compound & space group & system & experiment & functional & remark & theoretical band gap [eV] \\
\hline
rhombohedral ZnMg₃S₄ & R3̄m & - & - & HSE06 & - & 2.79 \\
tetragonal MgGeAs₂ & I4̄2d & - & - & HSE06 & - & 1.53 \\
orthorhombic Sc₂B₃C & Imm2 & - & - & HSE06 & - & 0.00 \\
beta-SrCN2 & R-3m & - & - & MN12-SX & - & 3.58 \\
Rb2AuI & Cmcm & - & - & HSE06 & - & 0.96 \\
rhombohedral LuLiC₂O₆ & R3̄ & uniaxial ε_[0001] = +2.4%, ε_⊥ = 0 & - & CAM-B3LYP & - & 9.91 \\
hexagonal Al₂AuAgO₄ & P6̄m2 & under 10 GPa pressure & - & PBEsol+D3(BJ) & - & 0.60 \\
rhombohedral InScSe₂ & R3̄m & - & - & M06-2X & - & 2.37 \\
triclinic CuBaO₄ & P1̄ & - & - & DD-r2SCANH & - & 2.56 \\
hexagonal SiSe₂ & P6₃mc & - & SiSe2 (phase not stated): band gap = 2.4 eV & optB88-vdW & - & 0.22 \\
tetragonal NbBaNO₂ & P4mm & - & NbBaNO2 (Pm-3m): optical gap = 1.82 eV (powder, 298 K, absorption onset, UV-Vis reflectance) & TPSSh & - & 2.44 \\
NaAuSrSe2 & P2/c & - & - & PBEsol & - & 2.02 \\
rhombohedral ScYLa₂O₆ & R3 & - & - & r2SCAN & - & 4.60 \\
rhombohedral HfCdN₂ & R3̄m & under biaxial strain of +1.6% in the (0001) plane & - & HSE12 & - & 3.13 \\
hexagonal WNb₄C₂N₃ & P6̄m2 & - & - & HSE06 & - & 0.00 \\
trigonal Au₃RbSe₂ & P3̄m1 & - & - & HSE06 & - & 2.55 \\
half-Heusler BiPdSc & - & - & - & HSE06 & - & 0.37 \\
MgZn2O3 & I4/mmm & at 3 GPa & MgZn2O3 (alloy, P63mc): band gap = 3.99 eV (film, optical transmission) & GW (G₀W₀@r2SCAN) & - & 3.69 \\
rhombohedral Ge₃BiGaTe₆ & R3m & - & - & r2SCAN+SOC & - & 0.00 \\
cubic HfCa₆Se₈ & Fm3̄m & - & - & HSE06 & - & 2.77 \\
Rh2CdIn & P4/mmm & - & - & r2SCAN+SOC & - & 0.00 \\
monoclinic Al₈CdCaO₁₄ & C2 & uniaxially strained by +1.5% along [010] & - & HISS & - & 6.09 \\
AuCu2SbS4 & I-42m & - & - & HSE06 & doubtful & 0.53 \\
monoclinic MnCaS₂O₈ & C2/m & at the lattice parameters of CaCoS₂O₈ & - & B3LYP & - & 5.60 \\
monoclinic InAl₃Ca₂O₈ & Pm & - & - & rMS-RPBEl & - & 3.77 \\
Pb2MgSnSe4 & P2/m & on the lattice of Pb2CdSnSe4 & - & HSE06 & - & 0.27 \\
monoclinic AlNb & Cm & - & - & HSE06 & - & 0.00 \\
trigonal LiCsTeCl₆ & P312 & - & - & evGW0@PBEsol & - & 5.30 \\
ScNiAs & F-43m & -1% biaxial strain in the (001) plane & - & r2SCAN0 & - & 1.38 \\
wolframite-type MoMgO₄ & P2/c & - & MoMgO4 (C2/m): band gap = 4.97 eV (single crystal, optical absorption edge) & HSE06 & - & 4.09 \\
triclinic GePbSi₃C₄Sn & P1 & - & - & HSE06 & - & 1.53 \\
Cu3As & Pm-3m & - & - & r2SCAN & - & 0.89 \\